Computed values

crystal & space group & case & theory & result & observed \\
\hline
GaAlAs2 & P3m1 & neutral As vacancy (site 2 of 6), 48-atom cell & GGA-PBEsol & mean outward NN displacement Δr around the defect -0.230 Å; maximum change in position of a host atom 0.630 Å & - \\
TiSe2O6 & #14 & - & GGA-PBEsol & volume 14.1 A^3/atom & volume = 13.75 Å³/atom (diffraction) \\
CdZnSSe & #156 & (11-20) slab, t_film = 4.0 Å & GGA-PBEsol & E_surf 0.26 J/m^2 & - \\
WSSe & #160 & 2D sheet, 2 layers thick & PBE+D3(BJ) & cleavage energy Ecl 0.63 J/m^2 & - \\